Simulation summary

Sr2LaInTe4 (P2/m); PET-OMat-S (machine-learned potential); cell volume per atom: 37 A^3/atom
RhGe (F-43m); SevenNet-l3i5 (machine-learned potential); ΔE relative to Pnma: 667.1 meV per atom
palmierite-type Ba3Nb2O8 (R-3m), at 4.5 GPa; hybrid DFT (HSE06); a-axis length: 5.929 Å; cell length c: 21.11 Å; ρ: 5.628 g cm⁻³; average nearest-neighbour interatomic distance: 2.005 Å; smallest first-neighbour distance of niobium: 1.821 Å; longest Nb–X distance (X = first-shell neighbor): 1.832 Å; vs experiment: Ba3Nb2O8 (R-3m) at ambient pressure: a = 6.048, c = 21.289 Å (diffraction)
Sr2Pt3LiAs4 (P-4m2); DFT (LDA) (remark: doubtful: it includes the strain energy of another functional's geometry); formation energy: -0.9 eV per atom
Mo4GaTe4Se4 (F-43m), +1.5% biaxial (001) strain at constant perpendicular cell length; TM; density of states within about 0.4 eV of the Fermi energy: 0.553 states/eV per atom
Mg2CdZn4O7 (R3m), -1.5% uniaxial deformation along [0001]; DFT (r2SCAN); a-axis length: 3.276 Å; cell length c: 55.83 Å; ρ: 5.132 g cm⁻³; average nearest-neighbour interatomic distance: 1.972 Å; smallest first-neighbour distance of oxygen: 1.940 Å; longest O–X distance (X = first-shell neighbor): 2.202 Å
SrCu2GeTe4 (I-42m); DFT (r2SCAN) (remark: doubtful: it relaxed to a cell whose proportions differ from the given one's by over 8%); formation energy: -0.5 eV per atom
Ga3PAs2 (P-3m1); DFT-PBEsol; K0: 87 GPa